We ran DFT-r2SCAN on CdS (P6_3mc) (remark: without LO-TO splitting) and found that its top optical phonon is 296 cm-1. When CdS (F-43m) is measured, the highest zone-centre phonon is 246 cm⁻¹ (film, 4.1 nm, 100 K, in situ resonant Raman).

We ran OFR2 on HfRh2Zn (P4/mmm) and found that its density of states within about 0.2 eV of the Fermi level is 0.147 states/eV per atom.

We ran PET-OMAD-S (machine-learned potential) on Ir3PtSi4 (P4/mmm) and found that its lowest optical phonon at the zone centre (negative if imaginary) is 26.83 cm⁻¹.

When AgAl2O3I (Cm) is calculated with SevenNet-0 (machine-learned potential) (remark: doubtful: it relaxed to a cell whose proportions differ from the given one's by over 8%), the volume is 16.7 Å³/atom.

We ran DFT (LDA) on Cs2KBr3 (P-3m1) and found that its calculated band gap is 3.87 eV.

We ran DFT-r2SCAN on TiO2-II (Pbcn) and found that its volume is 10.2 Å³/atom. Experimentally, TiO2 (P42/mnm) has a volume of 10.39 Å³/atom (300 K, diffraction).

When Ag2PbBr4 (C2/m) is calculated with DFT-r2SCAN (remark: doubtful: it relaxed to a cell whose proportions differ from the given one's by over 8%), the mean electron mass is 0.50 m_e.

We ran vdW-DF3-opt2 on CdI2-type SiS2 (P-3m1) and found that its lowest optical phonon at the zone centre (negative if imaginary) is 229.8 cm⁻¹.

When TaFeAuAl (F-43m) is calculated with mBEEF (remark: not the ground state), the net moment is 0.42 μB/atom.

When Ba3Mg3Pd3ZnCd2 (Cm) is calculated with DFT-r2SCAN, the energy of formation is -0.45 eV/atom.

When Ba4SbTe2I (I4/mmm) is calculated with SevenNet-l3i5 (machine-learned potential), the elastic constant C44 is 3.98 GPa, the Poisson's ratio (Hill average) is 0.355, the longitudinal speed of sound in a polycrystal is 2.676 km/s, the transverse speed of sound in a polycrystal is 1.269 km/s and the elastic Debye temperature is 119.6 K.

When CaPdAl6 (P4/mmm) is calculated with MACE-MPA-0 (machine-learned potential), the volume is 19.5 Å³/atom.